Q: What does GLLB-SC give for an atomically thin sheet of Al4TeSe2S (strained +1.5% along both in-plane axes)?
A: The calculated minimum direct band gap is 2.887 eV.

Q: What does PBE0 give for SnSi9 in I-4m2 (+0.5% uniaxial deformation along [001])?
A: The calculated minimum direct band gap is 1.522 eV.

Q: What does vdW-DF2 give for Zr2SnPtS8 in C2/m ((100)-plane biaxial strain: +1.2%)?
A: The calculated minimum direct band gap is 0.633 eV.

Task: estimate the DFT (PBEsol) result for Pb2HfTiO6 in P4mm.
Answer: calculated minimum direct band gap 2.757 eV

Task: estimate the PBE+D3(BJ) result for 8H-carborundum.
Answer: calculated minimum direct band gap 2.853 eV
As measured, SiC (3C, F-43m) has a smallest direct gap of 6.0 eV (298 K).

Task: estimate the HSE06@PBE result for ZnSO4 (zinc(II) sulfate) in I-4.
Answer: calculated minimum direct band gap 6.860 eV

Task: estimate the PBE0 result for Hg2SSe in P3m1 ((0001) biaxial strain, ε∥ = -2.25%, ε⊥ = 0).
Answer: calculated minimum direct band gap 0.687 eV

Task: estimate the DFT (PBEsol) result for rutile-type zirconium(IV) oxide.
Answer: calculated minimum direct band gap 3.588 eV
In the lab, ZrO2 (monoclinic, P21/c) shows a smallest direct gap of 5.3 eV (electron energy loss spectroscopy).

Q: What does GW (G₀W₀@PBE) give for In2Al2S3Se in Pm ((010)-plane biaxial strain: +0.75%)?
A: The calculated minimum direct band gap is 2.673 eV.

Q: What does r2SCAN+rVV10 give for HfSiO4 (hafnium(IV) silicate) in P-421m (under 2.5 GPa pressure)?
A: The calculated minimum direct band gap is 3.686 eV.

Q: What does HSEsol give for tetragonal lead(II) titanate (uniaxial [100] strain of +2.4%, laterally clamped)?
A: The calculated minimum direct band gap is 3.808 eV.

Task: estimate the LDA+SOC result for half-Heusler TaFeSb (+1.5% uniaxial deformation along [110]).
Answer: calculated minimum direct band gap 1.384 eV

Q: What does GLLB-SC give for Cd5PbS6 in Cm (using the Cd5HgS6 cell parameters)?
A: The calculated minimum direct band gap is 2.666 eV.

Task: estimate the hybrid DFT (HSE06) result for a sheet of Y2OSe2 (on the lattice of Bi2OSe2).
Answer: calculated minimum direct band gap 1.335 eV

Q: What does DFT (PBEsol) give for beta-copper monochloride ((0001)-plane biaxial strain: -0.5%)?
A: The calculated minimum direct band gap is 0.441 eV.
In the lab, unstrained CuCl (F-43m) shows a band gap of 3.3 eV.

Task: estimate the revPBE result for Cd2TeSe in P-4m2 (-4.5% biaxial strain in the (001) plane).
Answer: calculated minimum direct band gap 0.429 eV

Q: What does GW (G₀W₀@PBEsol) give for LiBaAs in P-6m2 ((0001)-plane biaxial strain: +1.2%)?
A: The calculated minimum direct band gap is 1.029 eV.

Q: What does vdW-DF-cx give for Janus SnSSe?
A: The calculated minimum direct band gap is 0.955 eV.

Q: What does rSCAN give for a sheet of Al3TeSeS?
A: The calculated minimum direct band gap is 2.136 eV.

Task: estimate the DFT (r2SCAN) result for GaIn2BN4 in Cm (under 4 GPa pressure).
Answer: calculated minimum direct band gap 0.672 eV

Q: What does PBEsol+D3(BJ) give for Ag3AsO3 in R3c?
A: The calculated minimum direct band gap is 2.144 eV.

Task: estimate the HSE06@PBE result for elpasolite cesium lithium lanthanum chloride (under 2 GPa pressure) (remark: doubtful: the result may have an error that comes from the set-up or the analysis).
Answer: calculated minimum direct band gap 8.398 eV

Q: What does DFT (PBE) give for γ-P3N5 in Imm2 (-3.6% biaxial strain in the (001) plane, other dimensions held)?
A: The calculated minimum direct band gap is 3.024 eV.

Q: What does DFT (LDA) give for Ga5BP6 in Cm?
A: The calculated minimum direct band gap is 1.417 eV.

Q: What does DFT (PBE) give for Ba2Hf2O5S in Pmmm (under 12 GPa pressure)?
A: The calculated minimum direct band gap is 2.202 eV.

Task: estimate the HSE06@PBE result for double perovskite MgPb2TeO6 in Fm-3m ((001)-plane biaxial strain: +0.5%).
Answer: calculated minimum direct band gap 3.890 eV

Task: estimate the PBE0@PBE result for SnSiO4 in Cmmm ((001)-plane biaxial strain: +0.5%).
Answer: calculated minimum direct band gap 4.672 eV

Q: What does DFT (PBE) give for marcasite-type RuAs2 in Pnnm (+0.75% uniaxial strain along [010])?
A: The calculated minimum direct band gap is 0.819 eV.

Task: estimate the DFT (r2SCAN) result for LaGaO3 (lanthanum gallium oxide) in P63/mmc (under 3 GPa pressure).
Answer: calculated minimum direct band gap 3.339 eV
Measurements on LaGaO3 (Pnma) at ambient pressure find a band gap of 4.4 eV.

Q: What does SCAN give for LaYO3 in P3m1?
A: The calculated minimum direct band gap is 4.310 eV.

Task: estimate the DFT (PBEsol) result for K3TaNb2O9 in Cm ((100) biaxial strain, ε∥ = +2%, ε⊥ = 0).
Answer: calculated minimum direct band gap 2.678 eV

Q: What does DFT (LDA) give for an atomically thin sheet of ZrS2 (zirconium disulphide)?
A: The calculated minimum direct band gap is 1.564 eV.